| crystal | space group | system | functional | remark | result | expt. |
|---|---|---|---|---|---|---|
| BaMo<sub>2</sub>O<sub>4</sub> | I4<sub>1</sub>/amd | on the lattice of CaMo2O4 | DFT-PBEsol | without LO-TO splitting | highest zone-center phonon 698 cm-1 | - |
| 8H-ZnS | - | -2.4% biaxial strain in the (10-10) plane | r²SCAN+D3(BJ) | - | energy relative to the unstrained cell 10.12 meV/atom; mean in-plane stress, positive in tension -3.539 GPa | - |
| Ca2PdO4 | Cmmm | - | MACE-MPA-0 (machine-learned potential) | - | volume 14 Å³/atom | - |
| wurtzite GaSb | - | - | DFT-PBEsol | doubtful | lattice thermal conductivity along the c axis at 300 K 23.64 W/(m K) | GaSb (zincblende, F-43m): thermal conductivity = 0.35 W/(cm K) (300 K) |
| ZnAlBS<sub>4</sub> | I-4 | - | DFT (LDA) | - | electron effective mass 0.77 m_e | - |
| Zr<sub>2</sub>CN | Pmmn | - | DFT-HSE06 | - | density of states within about 0.2 eV of the Fermi level 0.169 states/eV per atom | - |
| PbTe | P6<sub>3</sub>/mmc | +1.6% uniaxial strain along [11-20] | GFN1-xTB (tight binding) | - | energy relative to the unstrained cell 0.977 meV/atom; uniaxial stress, positive in tension 0.723 GPa | - |
| PbGe<sub>7</sub> | P3m1 | - | DFT-PBEsol | - | density of states within about 0.2 eV of the Fermi level 0.161 states/eV per atom; shear modulus (Hill average) 29.95 GPa; Young's modulus (Hill average) 76.68 GPa; elastic constant C11 97.47 GPa; elastic constant C12 36.71 GPa; elastic constant C13 35.82 GPa | - |
| LaSc2NO2 | P-3m1 | - | DFT-HSE06 | - | lowest optical phonon at the zone centre (negative if imaginary) 126.9 cm⁻¹ | - |
| YSc<sub>2</sub>AlN<sub>4</sub> | R-3m | at 3 GPa | DFT-HSE06 | - | lowest optical phonon at the zone centre (negative if imaginary) 142.0 cm⁻¹ | - |
| Rb<sub>2</sub>BaThTe<sub>4</sub> | P2/m | - | DFT-PBEsol | - | volume 41 Å³/atom | - |
| HfNb3C4 | Cmmm | - | DFT-HSE06 | - | formation energy -0.8 eV/atom | - |
| YNiAs | P6<sub>3</sub>/mmc | - | WC | - | formation energy -1.1 eV/atom | - |
| Zn<sub>4</sub>Hf<sub>4</sub>BiSb<sub>3</sub> | I4mm | - | PET-OMAD-S (machine-learned potential) | - | bulk modulus 82 GPa | - |
| NbAg3 | P4/nmm | - | DFT-HSE06 | - | calculated band gap 0.0 eV | - |
| ScPS<sub>2</sub>Se<sub>2</sub> | C2 | - | r²SCAN+D3(BJ) | doubtful | static dielectric constant 14 | - |
| chalcopyrite CuGaS<sub>2</sub> | - | - | HSEsol | - | volume 18 Å³/atom | volume = 18.72 Å³/atom (diffraction) |
| In2Al3PAs4 | I-4m2 | - | TASK | - | electron effective mass 0.18 m_e | - |
| Ga<sub>3</sub>Al<sub>2</sub>Bi<sub>2</sub>Sb<sub>3</sub> | C2 | - | DFT (LDA) | doubtful: the gap is so narrow that the bands may be crossed or inverted | calculated band gap 0.1 eV | - |
| PbCrF6 | R-3 | - | DFT-PBEsol | - | transverse speed of sound in a polycrystal 1.422 km/s; elastic Debye temperature 186.7 K | - |
| MgZnO2 | P-6m2 | - | DFT-PBEsol | - | lowest optical phonon at the zone centre (negative if imaginary) 197.2 cm⁻¹; mean lattice thermal conductivity at 300 K 28.03 W/(m K); lattice thermal conductivity across the c axis at 300 K 22.86 W/(m K); lattice thermal conductivity along the c axis at 300 K 38.37 W/(m K); mean lattice thermal conductivity at 300 K with a single isotope of each element 29.10 W/(m K) | - |
| Cs<sub>2</sub>PbSeSO<sub>8</sub> | R3m | - | MACE-MPA-0 (machine-learned potential) | - | volume 19 Å³/atom | - |
| Ti<sub>2</sub>VPd | P4<sub>2</sub>/mmc | - | DFT-r2SCAN | without LO-TO splitting | highest zone-center phonon 328 cm-1 | - |
| Ca<sub>2</sub>ZnO<sub>2</sub>ClBr | I4mm | - | GAM | - | formation energy -1.9 eV/atom | - |